AlSb (F-43m)
functional: PBEsol+D3(BJ)
Poisson's ratio (Voigt–Reuss–Hill average): 0.287
empirical Vickers hardness estimate: 4.351 GPa
longitudinal sound velocity v_l (polycrystalline): 4.714 km/s
polycrystalline shear wave velocity: 2.577 km/s
Debye characteristic temperature from elastic data: 280.2 K
experiment: Poisson's ratio = 0.33 (zincblende), Knoop hardness = 4 GPa, longitudinal speed of sound = 4.85 km/s (298 K), transverse speed of sound = 2.84 km/s, Debye temperature = 292 K (zincblende, 300 K)

hcp Nb
functional: ADP (force field)
remark: doubtful: it relaxed to a cell whose proportions differ from the given one's by over 8%; without LO-TO splitting
maximum zone-center phonon frequency (no LO-TO splitting): 235 cm-1

orthorhombic MoN2Nb (#25), biaxially strained by -1.2% in the (001) plane
functional: DFT (PBEsol)
calculated band gap: 0.0 eV

tetragonal CuIn4Pd (#97)
functional: DFT (PBE)
atomic volume: 21 Å3/atom